DFT results

[r2SCAN+rVV10] CuAlCr2Te4 (space group I-4): largest atomic moment = 3.73 μB, magnetisation = 0.41 T, size of the spin polarisation at Fermi level = 100 %, lead of parallel spins over the best other order = 55.9 meV per magnetic atom
[hybrid DFT (HSE06)] ordered Sc0.5Al0.5N (space group P3m1, no. 156): calculated least direct gap = 4.63 eV, density = 3.70 g/cm³, energy above competing phases = 217 meV/atom
[r2SCAN+U] NiPd2F6 (space group P312, no. 149): net magnetic moment = 0.22 μB/atom
[DFT (PBE)] BaAu2SnS4 (space group C2221, no. 20): formation energy = -0.77 eV/atom
[r2SCAN+U] HgTaO3 (space group R-3, no. 148): volume = 21.3 Å³/atom
[DFT (r2SCAN)] CuTiSbTe2 (space group P-3m1, no. 164): net magnetic moment = 0.00 μB/atom
[DFT (PBEsol)] K2Pb2TeSe2 (space group C2/c, no. 15): net magnetic moment = 0.00 μB/atom
[r2SCAN+U] trivanadium pentoxide (space group P-1, no. 2): volume = 10.3 Å³/atom; vs experiment: V3O5 (C2/c): volume = 10.17 Å³/atom (diffraction)
[DFT (r2SCAN)] Sr4HfRu3O12 (space group P21/c, no. 14): largest atomic moment = 1.13 μB, magnetisation = 0.28 T, lead of parallel spins over the best other order = 48 meV per magnetic atom
[r2SCAN+rVV10] TlGa4AsP4 (space group I-4, no. 82): net magnetic moment = 0.00 μB/atom
[r2SCAN+rVV10] silver(I) iodide (space group I4/mmm, no. 139): formation energy = -0.22 eV/atom; vs experiment: AgI (phase not stated): formation enthalpy = -61.84 kJ/mol (298 K)
[DFT (r2SCAN)] Ag5Gd2In3O10 (space group R-3m, no. 166): formation energy = -1.66 eV/atom
[DFT (r2SCAN)] Y2UO5 (space group R-3m, no. 166): largest atomic moment = 1.67 μB, magnetisation = 0.21 T, lead of parallel spins over the best other order = 3 meV per magnetic atom
[DFT (r2SCAN)] ZrTiPb (space group I4/mmm, no. 139): net magnetic moment = 0.00 μB/atom
[DFT (PBE)] KIrCd3 (space group Pm-3m, no. 221): volume = 29.5 Å³/atom
[a learned potential, harmonic, on a structure that the potential relaxed and DFT didn't] Ca3CdCr8O16 (space group P-4m2, no. 115): lowest optical phonon at Γ (negative if imaginary) by a learned potential = 91 cm⁻¹, highest phonon at Γ without the LO shift by a learned potential = 699 cm⁻¹, lowest phonon among the waves that double the cell (negative if imaginary) by a learned potential = 61 cm⁻¹, most imaginary phonon (negative, or 0 if there is none) by a learned potential = 0 cm⁻¹, top of the phonon spectrum by a learned potential = 699 cm⁻¹, mean phonon frequency by a learned potential = 390 cm⁻¹
[DFT (r2SCAN)] LiAsO2 (space group Pca21): formation energy = -1.71 eV/atom
[rev-vdW-DF2] silicon monosulfide (space group Pnma, no. 62): net magnetic moment = 0.00 μB/atom
[DFT (r2SCAN)] Tb3Os (space group P42/n), no spin: volume = 26.1 Å³/atom
[DFT (r2SCAN)] AgInF4 (space group C2/c, no. 15): density = 5.73 g/cm³, energy above competing phases = 45 meV/atom, cohesive energy = 3.69 eV/atom
[DFT (r2SCAN)] NaTiVO4 (space group P21/m): density = 3.64 g/cm³, cohesive energy = 5.91 eV/atom
[DFT (PBE)] TaRe5B2 (space group Amm2, no. 38), no spin: density = 18.30 g/cm³, cohesive energy = 7.77 eV/atom, states at Fermi level = 0.49 per eV per atom
[r2SCAN+U fit to orders, Monte Carlo] sodium ferrite (space group I-42d, no. 122), transition: Néel: Néel temperature by the fit to orders = 724 K; vs experiment: NaFeO2 (β, orthorhombic, Pna21): Néel temperature = 723 K
[the free ion's multiplets] zircon-type ytterbium arsenate: free f ion's effective moment at 300 K = 4.5 μB
[hybrid DFT (HSE06)] Ba2PdTeO6 (space group Fm-3m): calculated band gap = 1.81 eV
[DFT (r2SCAN)] LiTaO2 (space group P63/mmc, no. 194): formation energy = -2.59 eV/atom
[DD-r2SCANH with spin-orbit coupling] LaAgOSe (space group P4/nmm): calculated band gap = 2.44 eV
[r2SCAN+D4] N3S4Br (space group P21/m, no. 11): density = 2.26 g/cm³, energy above competing phases = 426 meV/atom
[r2SCAN+U] NaFeF4 (space group P21212): volume = 12.5 Å³/atom; vs experiment: NaFeF4 (P21/c): volume = 12.99 Å³/atom (diffraction)
[DFT (r2SCAN)] Pr2O3 (space group C2/m): volume = 16.2 Å³/atom; vs experiment: Pr2O3 (P321): volume = 15.40 Å³/atom (diffraction)
[hybrid DFT (HSE06)] LaPaO4 (space group P4/mmm, no. 123): calculated band gap = 3.85 eV
[PBE0] cubic perovskite CsHgF3 (space group Pm-3m, no. 221): calculated least direct gap = 5.50 eV, density = 6.62 g/cm³, energy above competing phases = -16 meV/atom